PBEsol gives the (010) surface of ordered Hf$_{0.5}$Zr$_{0.5}$O$_{2}$ in Pc, No. 7 (10.5-Å-thick slab) a calculated electronic band gap of 3.97 eV.
B3LYP predicts that a freestanding sheet of berndtite (SnS$_{2}$) in P$\bar{3}$m1, No. 164 (2 monolayers) has a calculated electronic band gap of 2.68 eV. Experiment gives SnS2 (P-3m1) a band gap of 2.27 eV (monolayer).
revPBE predicts that Cd$_{2}$P$_{3}$Cl in C2/c, No. 15 has a calculated electronic band gap of 1.20 eV. Experimentally, it has a band gap of 1.87 eV (powder).
PBE0@PBE predicts that the (100) surface of GaAlWO$_{6}$ in P$\bar{4}$2$_{1}$m, No. 113 (6.9-Å-thick slab) has a calculated electronic band gap of 4.63 eV.
PBEsol gives the (11$\bar{2}$0) surface of ordered Ga$_{0.5}$Al$_{0.5}$Bi in P3m1, No. 156 (11.2-Å-thick slab) a calculated electronic band gap of 0.42 eV.
LDA gives SrLa$_{3}$Si$_{8}$ in C222, No. 21 a calculated electronic band gap of 0.00 eV.
HSE06@PBE gives hexagonal ZnTe in P6$_{3}$mc, No. 186 a calculated electronic band gap of 1.94 eV. In the lab, ZnTe (P63mc) shows a band gap of 2.3 eV (nanostructure, micro-photoluminescence of single nanowires at room temperature).
GLLB-SC gives a sheet of BiSbTe2Se a calculated electronic band gap of 1.53 eV.